1. orthorhombic bismuth indate (BiInO₃) [#62], (100) face, 12.2 Å thick: PBE electron affinity 3.85 eV
2. α-Zr [P63/mmc]: MACE-MPA-0 (machine-learned potential) volume 23.5 Å³/atom; vs lab value: volume = 23.28 Å³/atom (diffraction)
3. As4P3I3 [Cm], sheet, 2 layers: PBE+D3(BJ) (remark: doubtful) electron affinity 5.22 eV
4. rhombohedral ordered Al₁.₅Ga₀.₅O₃ [#146]: PBE0@PBE computed widest gap near the Fermi level 7.409 eV, computed gap between filled and empty levels 7.409 eV; vs lab value: Al1.5Ga0.5O3 (alloy, R-3c): band gap = 7.88 eV (film, XPS energy-loss onset)
5. Ga2NAs [R3m], Te substituting for As, 25% Te: PBEsol density of states within about 0.4 eV of the Fermi level 0.169 states/eV per atom
6. perovskite TiYO₃, (001) face, 5.2 Å thick: LDA surface energy 1.53 J/m2
7. rhombohedral ordered YSc₀.₅In₀.₅N₂ [#166]: LDA elastic Debye temperature 598.2 K
8. hexagonal titanium tungsten silicide Ti₃W₂Si₃ [#193]: PBE (remark: doubtful: the average over energy may be far from the value at the Fermi level itself, and can even change the other way) density of states within about 0.4 eV of the Fermi level 0.696 states/eV per atom
9. β-tridymite silica [#194]: r²SCAN+D3(BJ) energy of formation -3.00 eV/atom; vs lab value: SiO2 (α-quartz): formation enthalpy = -910.7 kJ/mol, or -3.146 eV/atom (298 K, assessed for consistency with phase equilibria)
10. Na3CuO2 [Ibam], neutral Cu vacancy, 24-atom cell: PBEsol mean outward shift of the defect site's first shell of neighbours 0.426 Å, largest shift of a host atom 0.426 Å
11. monoclinic ordered Sn₀.₅Si₂Ge₀.₅C₂ [#8]: PET-OMAD-S (machine-learned potential) bulk modulus 158 GPa
12. monoclinic intermetallic Cr₃Fe₄ [#12], (100) face, 4.1 Å thick: PBEsol (remark: doubtful) work function 3.52 eV
13. γ-Si₂GeN₄: PBE+D3(BJ) (remark: doubtful: it includes the strain energy of another functional's geometry) energy of mixing from Si3N4 and Ge3N4 in the Fd-3m structure -59.46 meV/atom
14. monoclinic ordered Zr₀.₅Ti₀.₅Se₂ [#10]: PBE+SOC density of states within about 0.2 eV of the Fermi level 0.216 states/eV per atom
15. tetragonal rubidium zinc arsenide RbZn₄As₃ [#123]: revTPSS computed gap between filled and empty levels 0.064 eV
16. K2MoO4 [Fd-3m], neutral Mo vacancy, 28-atom cell, from the pure elements: r2SCAN defect formation energy 17.11 eV
17. trigonal Ti₂Si₃C₅ [#156], V_C (q = 0) (site 2 of 5), 30-atom cell, chemical potentials of the pure elements: PBE defect formation energy 2.54 eV
18. tetragonal indium gallium arsenide In₂GaAs₃ [#119], (100) face, 6.3 Å thick: PBEsol electron affinity 4.67 eV
19. rhombohedral ordered In₀.₅Al₀.₅Sb [#160], Sn_Sb (next to 3 Al and 1 In), 1 of 14 replaced: PBE lattice constant a 4.532 Å, lattice constant c 22.35 Å, mean distance from the doped site to its 4 nearest neighbours 2.727 Å, change in volume per atom -0.075 %
20. double perovskite strontium magnesium tungstate [#87], (100) face, 8.3 Å thick: r2SCAN electron affinity 3.41 eV
21. GaAlN2 [P4/mmm], (110) surface, 4.1 Å film: r²SCAN+SOC computed smallest direct gap 2.459 eV
22. trigonal mercury selenide (HgSe) [#154], (10-10) face, 12.4 Å thick: HSE06@PBE electron affinity 4.26 eV
23. hexagonal ordered Ta₀.₂Nb₀.₈N [#187], V_Nb (q = 0) (site 1 of 2), 40-atom cell, chemical potentials of the pure elements: PBEsol defect formation energy 3.97 eV
24. cubic lithium silver germanide LiAg₂Ge [#225], (110) face, 4.5 Å thick: PBE mean distance to the nearest neighbour 2.690 Å, distance between the film's outermost nuclei 2.666 Å, shortest distance between two atoms 2.653 Å
25. hexagonal ordered W₀.₅Mo₀.₅SeTe [#187], Liᵢ (q = 0), 24-atom cell, chemical potentials of the pure elements: SevenNet-l3i5 (machine-learned potential) (remark: doubtful: it includes the strain energy of another functional's geometry) defect formation energy -0.58 eV
26. cubic cesium yttrium silver fluoride Cs₂YAgF₆ [#225], (110) face, 10.0 Å thick: PBE surface energy 0.23 J/m2
27. tetragonal bismuth niobium vanadium oxide Bi₂NbVO₈ [#119], (100) face, 3.7 Å thick: LDA+U ionization energy 7.45 eV
28. B4N3P [P3m1], (11-20) surface, 5.4 Å film: LDA (remark: doubtful: it includes the strain energy of another functional's geometry) surface energy 0.24 J/m2
29. hexagonal titanium tungsten selenide TiWSe₄ [#187]: PBE+D3(BJ) lattice constant a 3.353 Å, lattice constant c 12.57 Å, density 7.426 g/cm³, mean distance to the nearest neighbour 2.543 Å, mean distance from W to its 6 nearest neighbours 2.549 Å
30. SnSiO4 [P21], neutral O interstitial, 24-atom cell: r2SCAN computed widest gap near the Fermi level 2.895 eV, computed gap between filled and empty levels 2.895 eV
31. rutile molybdenum dioxide [#136], (001) face, 6.3 Å thick: MACE-MPA-0 (machine-learned potential) surface energy 1.48 J/m2
32. orthorhombic potassium trisulfide (K₂S₃) [#36], (100) face, 3.7 Å thick: PBE computed band gap 1.76 eV